C16 Al$_2$Cu(100) surface, 6.1 Å film by DFT (PBEsol) (remark: doubtful) => density of states within about 0.2 eV of the Fermi energy 0.422 states/eV per atom
tetragonal SrCuZnGe$_2$(100) surface (space group I-4m2), 8.5 Å film by DFT-LDA (remark: doubtful) => density of states within about 0.2 eV of the Fermi energy 0.362 states/eV per atom
tetragonal TiBrCl (space group P4/nmm) by DFT-LDA => a 4.411 Å, unit-cell edge length c 6.216 Å, mass density 4.483 g cm⁻³, ⟨d$_{NN}$⟩ 2.686 Å, closest atom–atom distance 2.660 Å
orthorhombic ordered W$_{0.375}$Mo$_{0.625}$ (space group Pmmm), neutral Mo vacancy (site 2 of 4), 32-atom cell by DFT (PBE) => avg. 1NN radial relaxation around the defect (+ outward, − inward) -0.023 Å, maximum displacement of a host atom from its unrelaxed position 0.031 Å
rhombohedral Ga$_2$AlN$_3$ (space group R3), Cd atom occupying an Al lattice site (site 1 of 2), 1 in 4 by DFT (PBE) => a 5.588 Å, unit-cell edge length c 15.74 Å, avg. dopant–NN distance (4 neighbors) 2.213 Å, relative change in mean atomic volume 3.896 %
trigonal Mg$_3$Sb$_2$ (space group P-3m1), neutral Mg vacancy (6-fold site), 45-atom cell by DFT (PBEsol) => calculated occupied-unoccupied gap 0.000 eV, calculated largest energy gap near the Fermi level 0.202 eV [experiment: undoped Mg3Sb2 (P-3m1): band gap 0.8 eV]
triclinic LaB$_2$O$_4$Cl (space group P-1) by DFT (PBEsol) => formation enthalpy -2.8 eV per atom
Al5InN6 (space group C2/m) by r2SCAN meta-GGA (remark: doubtful: it includes the strain energy of another functional's geometry) => formation enthalpy -1.1 eV per atom
nevskite (BiSe), neutral Bi antisite on the Se site (site 3 of 3), 36-atom cell by PBE+D3(BJ) (remark: doubtful) => net spin magnetic moment per cell 0.456 μ_B, largest single-site spin moment (m$_{max}$) 0.035 μ_B
YNbO4 (space group P21), (100) surface, 5.1 Å film by HSE06+D3(BJ)-ATM => calculated direct band gap 4.310 eV [experiment: bulk YNbO4 (C2/c): band gap 4.4 eV (transmittance)]
TaNbSe2Te2 (space group P-6m2), V substituting for Nb, 1 in 4 by PBE+D3(BJ) => a 3.504 Å, unit-cell edge length c 13.05 Å, avg. dopant–NN distance (6 neighbors) 2.557 Å, relative change in mean atomic volume -0.734 %
cubic Li$_2$AgCd(110) surface (space group F-43m), 4.6 Å film by DFT (PBEsol) => electron work function 3.5 eV
hexagonal TaMoSe$_4$ (space group P-6m2), under -0.75% of biaxial strain in the (0001) plane by PBE+D3(BJ) => a 3.328 Å, unit-cell edge length c 12.69 Å
monoclinic PtPdSe$_4$ (space group P2$_1$/c) by PET-OMAD-S (machine-learned potential) => V/N 22 Å3/atom
monoclinic IrNiGe$_2$(010) surface (space group P2$_1$/m), 3.6 Å film by r2SCAN meta-GGA => electron work function 4.8 eV
monoclinic MoSSe (space group C2/m), 2D slab, 2 layers by BLYP => CBM depth below vacuum 3.7 eV
AlSb (space group I-4m2), neutral Sb vacancy, under +1.6% of biaxial strain in the (001) plane, 54-atom cell, Al-rich by PET-OMat-S (machine-learned potential) => formation enthalpy 3.1 eV
trigonal SnPtS$_4$ (space group P3m1), N atom occupying a S lattice site (site 2 of 4), 6.25% N by PBE+D3(BJ) => a 3.589 Å, unit-cell edge length c 10.48 Å, avg. dopant–NN distance (3 neighbors) 2.153 Å, relative change in mean atomic volume -4.814 %
FeCo4 (space group I4/mmm), (110) surface, 7.1 Å film by DFT (PBE) => ⟨d$_{NN}$⟩ 2.440 Å, film thickness (nucleus to nucleus) 5.335 Å, closest atom–atom distance 2.418 Å
orthorhombic ordered AlP$_{0.25}$As$_{0.75}$ (space group Amm2) by DFT (PBEsol) => a 3.982 Å, b-axis length 7.971 Å, unit-cell edge length c 11.26 Å
trigonal ordered W$_{0.5}$Mo$_{0.5}$S$_{1.5}$Te$_{0.5}$ (space group P3m1) by DFT (PBEsol) => calculated occupied-unoccupied gap 0.000 eV
Ti2WSi6, (100) film, about 8 Å thick ({001} on the underlying tetragonal axes), with Ge for the outermost Si by DFT (PBE) => electron work function 4.7 eV
1T-PtSe2 (space group P-3m1), neutral Pt vacancy, 27-atom cell by PBE+D3(BJ) => density of states within about 0.4 eV of the Fermi energy 0.294 states/eV per atom
rhombohedral GaAl$_2$N$_3$ (space group R3) by HSE06@PBE => calculated energy band gap 4.5 eV [experiment: GaAl2N3 (alloy, P63mc): band gap 4.87 eV (film, optical transmittance and reflectance)]